Simulation summary

Task: estimate the DFT (PBEsol) result for ZrZnGa2 (space group P4/mmm) (at 1.5 GPa).
Answer: near-Fermi-level density of states (DOS, window half-width ≈ 0.2 eV) 0.235 states/eV per atom and average v_F 9.270 10⁵ m/s

Q: What does HSE03 give for TiSi2-type titanium digermanide?
A: The frequency of the lowest Γ-point optical mode (negative values denote imaginary frequencies) is 94.67 1/cm.

Task: estimate the r2SCAN meta-GGA result for Hg2SnGeP4 (space group I-4, #82) (using the Hg2SnGeAs4 cell parameters).
Answer: average distance from each atom to its closest neighbor 2.516 angstrom and average distance from the P site to its 4 nearest neighbors 2.600 angstrom

When GaSe (P63/mmc) at ambient pressure is measured, the volume is 24.13 Å³/atom (diffraction).
Q: What does PET-OMat-S+D3(BJ) (machine-learned potential) give for 2H beta-gallium monoselenide (under 2 GPa)?
A: The volume per atom is 23.3 Å³/atom.

Task: estimate the rVV10 result for alpha-oxygen (O) (under 4.5 GPa).
Answer: magnetic moment 1.00 μB/atom

Q: What does r2SCAN meta-GGA give for Mo6IrPt (space group Pm-3, #200)?
A: The isotropic aggregate V_P is 5.694 km s⁻¹, the transverse sound velocity v_t of the polycrystalline aggregate is 2.722 km s⁻¹ and the Debye characteristic temperature from elastic data is 365.8 K.

Task: estimate the LDA+SOC result for LiScSTe (space group P3m1, #156) (using the LiLuSTe cell parameters).
Answer: frequency of the lowest Γ-point optical mode (negative values denote imaginary frequencies) 109.3 1/cm

Q: What does r2SCAN meta-GGA give for LiHgN (space group R3m, #160) (using the LiCdN cell parameters)?
A: The average distance from each atom to its closest neighbor is 2.076 angstrom and the average distance from the Hg site to its 12 nearest neighbors is 3.079 angstrom.

Task: estimate the GW (G0W0 from r²SCAN) result for K2NbSbO6 (space group Fm-3m, #225) (using the K2NbBiO6 cell parameters).
Answer: theoretical band-gap energy 3.25 eV

Task: estimate the AM05 result for α-diplatinum silicide (under uniaxial strain of +2% in the [001] direction).
Answer: theoretical band-gap energy 0.00 eV

Task: estimate the HSE06 hybrid DFT result for Na2AgAsO4 (space group I-4, #82).
Answer: volume per atom 14.3 Å³/atom

Q: What does HSE12s give for CaNiC (space group P42/mmc)?
A: The frequency of the lowest Γ-point optical mode (negative values denote imaginary frequencies) is 101.0 1/cm.

Task: estimate the DFT (PBEsol) result for Ga4P3N (space group Pm-3m, #221) (remark: doubtful: the cell and its end members may not have kept one structure).
Answer: energy of mixing ΔE_mix (reference states: GaN and GaP, both in space group Fm-3m) 255.7 meV atom⁻¹

Q: What does DFT (PBEsol) give for LaYCo2Ge2Si4 (space group Amm2)?
A: The volume per atom is 16.4 Å³/atom.

Q: What does PBE0-1/3 give for Mg2NiO3 (space group Immm, #71) (under uniaxial strain of -0.5% in the [100] direction)?
A: The magnetic moment is 0.00 μB/atom.

Q: What does r2SCAN meta-GGA give for CoInO4 (space group P2_1/c, #14)?
A: The density ρ is 6.216 g/cm3, the average distance from each atom to its closest neighbor is 1.874 angstrom, the a-axis length is 5.434 angstrom, the cell length b is 4.689 angstrom, the unit cell dimension c is 5.249 angstrom and the conventional unit-cell parameter β is 108.2 degrees.

Q: What does r2SCAN meta-GGA give for AlB2N3 (space group I-4m2, #119) (+2.25% equibiaxial strain in (110))?
A: The ε_⊥ (normal to the (110) plane) is -1.674 %.

Task: estimate the SG4 result for Hf2TiInC (space group P4/mmm, #123).
Answer: formation enthalpy -0.57 eV per atom

Task: estimate the HSE06 hybrid DFT result for Au2InBS4 (space group I-4, #82).
Answer: theoretical E_g (direct) 1.309 eV

Q: What does DFT-LDA give for K2CaZrS4 (space group P2/m, #10)?
A: The transverse sound velocity v_t of the polycrystalline aggregate is 3.319 km s⁻¹ and the Debye characteristic temperature from elastic data is 384.2 K.

Task: estimate the HSE06 hybrid DFT result for La3YTe4F4 (space group P2/m, #10).
Answer: volume per atom 27.5 Å³/atom

Q: What does HSE06 hybrid DFT give for Ca5VO6 (space group C2/m, #12) (under uniaxial strain of -1% in the [010] direction) (remark: not the ground state)?
A: The volume per atom is 13.0 Å³/atom.

Task: estimate the r²SCAN+rVV10 result for Sc3AlC (space group P6_3/mmc, #194) (using the Sc3AlO cell parameters).
Answer: near-Fermi-level density of states (DOS, window half-width ≈ 0.2 eV) 0.333 states/eV per atom

Task: estimate the DFT (PBEsol) result for SrGa2B2N (space group I4/mmm, #139) (under 5 GPa).
Answer: volume per atom 12.7 Å³/atom

Task: estimate the optB88-vdW result for AuAsO4 (space group I-4, #82).
Answer: theoretical E_g (direct) 2.105 eV

Task: estimate the r2SCAN meta-GGA result for MgCu2SiSe4 (space group Pmn2_1, #31) (+2.4% [010] uniaxial strain, lateral dimensions fixed) (remark: without LO-TO splitting).
Answer: highest-frequency Γ mode without LO–TO splitting 403 1/cm

As measured, unstrained Cu2ZnSnS4 (I-4) has a highest zone-centre phonon of 352 cm⁻¹ (single crystal, polarised Raman scattering).
Q: What does PET-OMAD-S (machine-learned potential) give for PMCA copper zinc tin sulphide ((001) biaxial strain, ε_∥ = -3.6%, ε_⊥ = 0) (remark: without LO-TO splitting)?
A: The highest-frequency Γ mode without LO–TO splitting is 358 1/cm.

Task: estimate the r2SCAN meta-GGA result for LuZr3 (space group P4/mmm).
Answer: frequency of the lowest Γ-point optical mode (negative values denote imaginary frequencies) 59.28 1/cm

Q: What does DFT (PBEsol) give for MgPbCdO2ICl (space group Cm)?
A: The volume per atom is 21.1 Å³/atom.

Task: estimate the DFT-LDA result for TiAgF6 (space group P-1, #2) (+0.5% equibiaxial strain in (001)) (remark: doubtful: the gap is so narrow that the bands may be crossed or inverted).
Answer: theoretical band-gap energy 0.05 eV

Task: estimate the r2SCAN meta-GGA result for Ni4Zn3Al (space group I4/mmm) (at 7.5 GPa) (remark: without LO-TO splitting).
Answer: highest-frequency Γ mode without LO–TO splitting 360 1/cm

Q: What does rVV10 give for Ta6Te3S (space group Amm2, #38) (remark: doubtful)?
A: The near-Fermi-level density of states (DOS, window half-width ≈ 0.2 eV) is 0.630 states/eV per atom.